First-principles data

1. Sn2MnAg2F14 [#12]: r²SCAN magnetic moment per atom 0.2 μB per atom
2. double perovskite Ba2FeMoO6 [Fm-3m], at 3 GPa: PBE magnetic moment per atom 0.4 μB per atom; vs measured: Ba2FeMoO6 (double perovskite, Fm-3m) at ambient pressure: saturation moment per atom 0.3 μB (polycrystal, high-field value, low temperature, SQUID magnetometry)
3. CsRb3Cr2F12 [P-4m2]: r²SCAN magnetic moment per atom 0.2 μB per atom
4. Nb2Mn2Li2O9 [#15]: PBE+U magnetic moment per atom 0.5 μB per atom
5. Co3GdB2 [#191], uniaxial strain ε = -1.5% along [0001]: LDA (VWN) magnetic moment per atom 1.2 μB per atom; vs measured: unstrained Co3GdB2 (P6/mmm): saturation moment per atom 1.07 μB
6. TiYO3 [P3m1], at 20 GPa: PBE magnetic moment per atom 0.2 μB per atom; vs measured: TiYO3 (orthorhombic GdFeO3-type perovskite, Pnma) at ambient pressure: saturation moment per atom 0.16 μB (single crystal, magnetometry)
7. SnMn2NiO6 [#146], (0001) in-plane biaxial strain of -1.5%: HSE03 magnetic moment per atom 0.6 μB per atom
8. MnCoNi [P3m1], +3% biaxial strain in the (0001) plane, other dimensions held: LDA (remark: doubtful) magnetic moment per atom 0.0 μB per atom
9. Mo2Fe [#164], P-3m1 ordering, 67% unlike pairs: PBEsol magnetic moment per atom 0.6 μB per atom
10. CoFeLa2O6 [#2], uniaxial strain ε = +4.5% along [100]: PBEsol magnetic moment per atom 0.5 μB per atom
11. CdCoO2 [Pmc21], spins alternating (100) planes: PBE magnetic moment per atom 0.0 μB per atom
12. Co7Mn [#123], (001) in-plane biaxial strain of +2%: PBEsol magnetic moment per atom 1.9 μB per atom
13. ordered ReS1.5Te0.5 [#156], in the W2S3Te lattice: vdW-DF-C09 magnetic moment per atom 0.0 μB per atom
14. NdB6 (neodymium hexaboride) [#221]: LDA magnetic moment per atom 0.5 μB per atom
15. MnFe2Pt4Ni5 [Pmmm], -2% uniaxial strain along [100]: PBEsol magnetic moment per atom 1.2 μB per atom
16. FeSO3F [P21/c]: PBE+U magnetic moment per atom 0.0 μB per atom
17. ReVS4 [#187], in the WReS4 lattice: PBE+D3(BJ) magnetic moment per atom 0.1 μB per atom
18. CrCa2P2O9 [#11]: r²SCAN magnetic moment per atom 0.1 μB per atom
19. VMoS4 [#187], P = 1.5 GPa: vdW-DF-cx magnetic moment per atom 0.1 μB per atom
20. ZnMn6GeC2 [#123], +1.5% axial strain along [001] at fixed cross-section: LDA magnetic moment per atom 0.7 μB per atom
21. Ca2MnMoO6 [R-3m]: PBE+U magnetic moment per atom 0.0 μB per atom
22. huntite-type Fe3LaB4O12, (0001) in-plane biaxial strain of +0.75%: r²SCAN (remark: not the ground state) magnetic moment per atom 0.8 μB per atom
23. CuFeO4, atomically thin sheet: PBE magnetic moment per atom 0.5 μB per atom
24. Ni3CoO4 [#65], +3% axial strain along [001] at fixed cross-section: PBE magnetic moment per atom 1.1 μB per atom